Simulation summary

SbAsTa2O8 (Pnn2); DFT (LDA) (remark: doubtful: it includes the strain energy of another functional's geometry); heat of formation: -2.52 eV/atom
NaYS2 (sodium yttrium sulfide) (R-3m); DFT-PBEsol; calculated band gap: 2.14 eV [measured: NaYS2 (R-3m): band gap 4.01 eV (doped, band edge in photoluminescence excitation)]
PdPt3S4 (Fmmm); DFT (r2SCAN); unit cell dimension a: 6.991 Å; b-axis length: 6.991 Å; unit-cell edge length c: 12.26 Å
HfZrN2 (C2/m), C dopant on a N site (C_N) (next to 3 Hf and 3 Zr), with 6.25% carbon; DFT-PBE; DOS within ~0.4 eV of E_F: 0.315 states/eV per atom
Hf2ZrSn3N8 (P1), neutral N vacancy (site 5 of 8), 28-atom cell, from the pure elements; DFT-PBEsol; formation energy: 1.33 eV
SnZnSe2 (R3m); r²SCAN+D3(BJ); V/N: 27.1 A^3/atom
Hf2GeSiO8 (C2); HSE06@PBE; calculated band gap: 6.25 eV
GeSi2N4 (Imma); PET-OMAD-S (machine-learned potential); V/N: 8.8 A^3/atom
3C-silicon carbide(110) surface (F-43m), 9.2 Å slab, dangling bonds saturated with H; DFT-PBEsol; z_max − z_min of the non-H nuclei in the slab: 7.695 Å; d_min (non-H atoms only): 1.871 Å
ScAl2In3N6 (P2/m); PET-OMat-S (machine-learned potential); G_Hill: 105.1 GPa; Hill-averaged Young's modulus: 264.4 GPa; highest Γ-point phonon frequency of the simulation cell: 660.8 cm-1; ν_H: 0.258; polycrystalline longitudinal elastic wave velocity v_l: 7.080 km s⁻¹; shear sound speed (polycrystalline): 4.044 km s⁻¹
tetragonal lanthanum dicarbide(110) surface (I4/mmm), thickness t = 11.0 Å; optB88-vdW (remark: doubtful: it includes the strain energy of another functional's geometry); surface energy per unit area: 0.86 J/m2
Ga2AlSbAs2(100) surface (Imm2), thickness t = 8.3 Å; DFT-PBEsol; mean NN distance: 2.486 Å; z_max − z_min of the slab's atomic positions: 6.828 Å; shortest interatomic contact: 2.433 Å
zinc-blende SiGe(110) surface, 9.8 Å slab, dangling bonds saturated with H; PBE0@PBE; electron affinity χ: 2.87 eV
HfZr2N3 (P-3m1), (10-10) surface, 11.1 Å film; SevenNet-0 (machine-learned potential); surface energy per unit area: 2.00 J/m2
TiPtSi(110) surface (F-43m), thickness t = 4.2 Å; DFT-PBE; electron work function: 4.11 eV
Sb4S3Se3 (Pm), neutral missing Se atom (V_Se) (site 2 of 6), calculated in a cell of 40 atoms; HSE06@PBE; calculated largest spacing between adjacent energy levels near the Fermi level: 1.081 eV; calculated energy gap between occupied and unoccupied states: 1.081 eV [measured: Sb4S3Se3 (alloy, Pnma): band gap 1.33 eV (nanostructure, optical absorption)]